Crystal  Space group  Case  Theory  Remark  Result  experimental value
Pd  Fm-3m  -  revPBE  -  DOS near E$_F$ (about ±0.2 eV) 2.115 states/eV per atom; average v$_F$ 2.971 10⁵ m/s  -
WCuAl4  Cmme  -  PET-MAD-S 1.6 (machine-learned potential)  -  Hill shear modulus 21.43 GPa; VRH Young's modulus 60.02 GPa; ν$_{VRH}$ 0.400; isotropic aggregate V$_P$ 4.597 km s⁻¹; aggregate shear-wave velocity V$_S$ 1.873 km s⁻¹; θ$_D$^el 250.0 K  -
Ag$_4$I$_2$O  I4/mmm, No. 139  -  SevenNet-l3i5 (machine-learned potential)  -  compression modulus 45 GPa  -
Al$_7$CoTi$_4$  Imm2, No. 44  biaxial ε$_∥$ = -4.5%, (001) plane  SCAN  -  DOS near E$_F$ (about ±0.4 eV) 0.518 states/eV per atom  -
Co$_3$NiSi$_4$  R3, No. 146  +2% biaxial strain parallel to (11$\bar{2}$0), zero out-of-plane strain  DFT-PBEsol  -  DOS near E$_F$ (about ±0.2 eV) 0.407 states/eV per atom; avg. in-plane stress (+ = tension) 9.748 GPa  -
MoAlB3  Cm  -  SevenNet-0 (machine-learned potential)  -  E$_{form}$ -0.27 eV atom⁻¹  -
Sb$_3$ScSe$_2$Te$_4$  -  isolated sheet, uniaxial strain ε$_{yy}$ = +4.8%, y in-plane and ⊥ shortest lattice vector  DFT-PBEsol  doubtful  valence band maximum below the vacuum level 5.00 eV  -
mercurous chloride  Pm$\bar{3}$m, No. 221  -  DFT (LDA)  -  DOS near E$_F$ (about ±0.2 eV) 0.801 states/eV per atom; average v$_F$ 4.227 10⁵ m/s  -
CoV2O3F6  C2  -  PBE+U  -  largest atomic spin magnetic moment 3.040 μ_B  -
Ag6InSn  P4/mmm  -4.5% biaxial strain in the (001) plane  DFT-r2SCAN  -  lattice parameter a 5.655 Å; lattice parameter c 4.502 Å; mass per unit volume 10.16 g/cc; average nearest-neighbour interatomic distance 2.821 Å; shortest Ag–neighbor distance in the first coordination shell 2.814 Å; maximum distance from Ag to its first-shell neighbors 3.017 Å  -
cristobalite-type germanium dioxide  P4$_1$2$_1$2, No. 92  -  DFT (LDA)  -  Hill shear modulus 27.24 GPa; VRH Young's modulus 60.78 GPa; C$_{11}$ 57.36 GPa; C$_{12}$ 3.21 GPa; C$_{13}$ 15.40 GPa  GeO2 (amorphous, glass): Young's modulus 43.3 GPa; GeO2 (rutile structure, P42/mnm): shear modulus 150.8 GPa (298 K, isotropic average)
strontium titanate  Amm2, No. 38  -  DFT-r2SCAN  -  calculated energy band gap 2.25 eV  SrTiO3 (cubic perovskite): band gap 3.25 eV (indirect)
iron platinum  P$\bar{6}$m2, No. 187  -  revTPSS  -  DOS near E$_F$ (about ±0.2 eV) 0.886 states/eV per atom; average v$_F$ 3.692 10⁵ m/s; spin polarization near the Fermi level -58.35 %; largest atomic spin magnetic moment 2.918 μ_B  FePt (CuAuI type, P4/mmm): ordered moment 2.8 μB (for Fe, 300 K, atomically ordered)
Ga$_2$O$_6$Zn$_3$  R3m, No. 160  +2% biaxial strain parallel to (0001), zero out-of-plane strain  DFT-PBE  -  strain energy per atom 9.244 meV per atom; avg. in-plane stress (+ = tension) 6.404 GPa  -
ordered PtNiGe$_{0.5}$Si$_{1.5}$  Pm, No. 6  -  DFT-PBEsol  -  shortest Ge–neighbor distance in the first coordination shell 2.347 Å; maximum distance from Ge to its first-shell neighbors 2.819 Å  -
C$_2$SiZr  P6$_3$mc, No. 186  -  DFT-PBE  -  calculated energy band gap 0.87 eV  -
Ba$_2$O$_6$SnTi  Fm$\bar{3}$m, No. 225  biaxial ε$_∥$ = -1%, (001) plane  DFT-PBE  -  strain energy per atom 2.769 meV per atom; avg. in-plane stress (+ = tension) -3.047 GPa  -
SeTe$_2$Zn$_3$  I$\bar{4}$m2, No. 119  -  DFT-PBEsol  -  C$_{13}$ 43.50 GPa; C$_{33}$ 74.67 GPa; C$_{44}$ 33.67 GPa; ν$_{VRH}$ 0.299; isotropic aggregate V$_P$ 3.952 km s⁻¹; aggregate shear-wave velocity V$_S$ 2.116 km s⁻¹  -
ordered Sn$_{0.5}$Ge$_{0.25}$Si$_{0.25}$O$_2$  Pmmm, No. 47  -  DFT-r2SCAN  -  calculated smallest direct gap 1.746 eV  -
ordered MgGe$_{0.5}$Si$_{0.5}$N$_2$  Pc, No. 7  -  PBE+D3  -  hole conductivity effective mass (directional harmonic mean) 1.671 m_0  -
platinum dibismuthide  P$\bar{3}$m1, No. 164  initial symmetry C2/m  DFT-PBEsol  -  DOS near E$_F$ (about ±0.2 eV) 0.631 states/eV per atom  -
AgPtW$_2$  Pmm2, No. 25  -  DFT-PBEsol  -  calculated energy band gap 0.00 eV  -
cubic tantalum carbide  -  -  DFT-PBE  -  average volume per atom 11.2 Å3/atom  volume 11.04 Å³/atom (diffraction)
O$_4$TiW  Cmmm, No. 65  -  DFT-PBEsol  -  average volume per atom 10.8 Å3/atom  -